{"compound": "Ge3O8Sn", "space_group": "Immm, orthorhombic", "method": "vdW-DF-cx", "remark": "doubtful: it includes the strain energy of another functional's geometry", "formation energy from the elements [eV/atom]": -1.64}
{"compound": "SiSn", "space_group": "P6_3mc, hexagonal", "method": "DFT-PBE", "compression modulus [GPa]": 54}
{"compound": "HgS", "space_group": "P6_3mc, hexagonal", "system": "(0001)-plane biaxial strain: +0.75%", "experimental value": "unstrained HgS (trigonal, red, P3121): density 8.1 g/cm³ (293 K)", "method": "DFT-PBEsol", "lattice parameter a [Å]": 4.196, "lattice parameter c [Å]": 13.50, "density [g/cm³]": 7.504, "average nearest-neighbor distance [Å]": 2.555, "shortest Hg–neighbor distance in the first coordination shell [Å]": 2.555, "longest Hg–neighbour distance in the first coordination sphere [Å]": 2.565}
{"compound": "zinc-blende CdSe", "system": "+1% uniaxial deformation along [110]", "method": "DFT (LDA)", "strain energy per atom [meV atom⁻¹]": 0.378, "uniaxial stress (tension positive) [GPa]": 0.489}
{"compound": "FeO2SSb", "space_group": "Pmm2, orthorhombic", "method": "rev-vdW-DF2", "density [g/cm³]": 5.336, "average nearest-neighbor distance [Å]": 2.026, "lattice parameter a [Å]": 3.532, "b lattice parameter [Å]": 4.257, "lattice parameter c [Å]": 5.001, "Sb-site bond length averaged over the 8 nearest neighbours [Å]": 2.711}
{"compound": "Br2F2PbSn", "space_group": "P4mm, tetragonal", "method": "DFT-PBEsol", "electron effective mass m* [m_0]": 0.41}
{"compound": "rock-salt SeSn", "system": "(001)-plane biaxial strain: -0.8%", "experimental value": "unstrained SeSn (orthorhombic (GeS-type, Pnma)): smallest direct gap 1.07 eV (single crystal, 20 K, photoreflectance)", "method": "DFT-HSE06", "calculated smallest direct gap [eV]": 0.265}
{"compound": "tetragonal perovskite HfO3Sr", "system": "+2.25% uniaxial deformation along [100]", "experimental value": "HfO3Sr (Pnma): band gap 6.1 eV (film, spectroscopic ellipsometry)", "method": "HSE06@PBE", "calculated smallest direct gap [eV]": 5.733}
{"compound": "TaNb2VC2", "space_group": "Cm", "method": "MACE-MPA-0 (machine-learned potential)", "compression modulus [GPa]": 230}
{"compound": "MoS2", "system": "sheet, -0.8% biaxial strain in its plane", "method": "PET-OMAD-S (machine-learned potential)", "strain energy per atom [meV atom⁻¹]": 1.821, "mean normal membrane stress (tension positive) [N/m]": -1.299}
{"compound": "HfO8Ti2Zr", "space_group": "Pm, monoclinic", "method": "PW91", "calculated band gap [eV]": 3.19}
{"compound": "Ba2O6RuTa", "space_group": "P4/mmm, tetragonal", "system": "-3% uniaxial deformation along [100]", "method": "DFT-r2SCAN", "lattice parameter c [Å]": 8.153, "density [g/cm³]": 8.167, "average nearest-neighbor distance [Å]": 2.138, "shortest Ta–neighbor distance in the first coordination shell [Å]": 1.966, "longest Ta–neighbour distance in the first coordination sphere [Å]": 2.061, "average lateral strain [%]": 0.904}
{"compound": "HgS2Sn", "space_group": "Pm, monoclinic", "method": "DFT (LDA)", "cell volume per atom [Å^3/atom]": 21.2}
{"compound": "MoO6W", "space_group": "P4/mmm, tetragonal", "system": "at a pressure of 5 GPa", "method": "MACE-MPA-0 (machine-learned potential)", "cell volume per atom [Å^3/atom]": 14.0}
{"compound": "B4CoMn", "space_group": "Pmm2, orthorhombic", "system": "(001)-plane biaxial strain: +1.2%", "method": "DFT-PBEsol", "cell volume per atom [Å^3/atom]": 7.8}
{"compound": "AsIn2P", "space_group": "P-4m2, tetragonal", "system": "(001)-plane biaxial strain: -2.4%", "method": "PET-OMAD-S (machine-learned potential)", "remark": "without LO-TO splitting", "maximum zone-center phonon frequency (no LO-TO splitting) [1/cm]": 307}
{"compound": "Ba2IrO6Sr", "space_group": "Fm-3m, cubic", "experimental value": "Ba2IrO6Sr (R-3m): volume 15.63 Å³/atom (298 K, diffraction)", "method": "DFT-PBE", "cell volume per atom [Å^3/atom]": 16.2}
{"compound": "dhcp La", "system": "initial structure: P63/mmc", "experimental value": "bulk modulus 27.9 GPa (dhcp, 300 K)", "method": "DFT-PBEsol", "compression modulus [GPa]": 27}
{"compound": "In2TeS", "space_group": "R-3m", "method": "LAK", "calculated band gap [eV]": 0.00}
{"compound": "cubic perovskite CsF3Mg", "method": "DFT-PBEsol", "cell volume per atom [Å^3/atom]": 14.6}
{"compound": "Zn5STe4", "space_group": "R3m", "method": "PET-OMat-S (machine-learned potential)", "formation energy from the elements [eV/atom]": -0.50}
{"compound": "TiV2W3N6", "space_group": "Imm2", "system": "-1.5% uniaxial strain along [001]", "method": "DFT-r2SCAN", "longest W–neighbour distance in the first coordination sphere [Å]": 2.142, "average lateral strain [%]": 0.303}
{"compound": "ClScTe", "system": "2D sheet, uniaxial strain of +3.6% in the sheet plane, transverse to the shortest primitive vector", "method": "DFT-HSE06", "calculated band gap [eV]": 3.04}
{"compound": "C4Ge3Si7", "space_group": "R3m, rhombohedral", "system": "at a pressure of 3 GPa", "method": "rSCAN", "DOS within ~0.4 eV of E_F [states/eV per atom]": 0.223}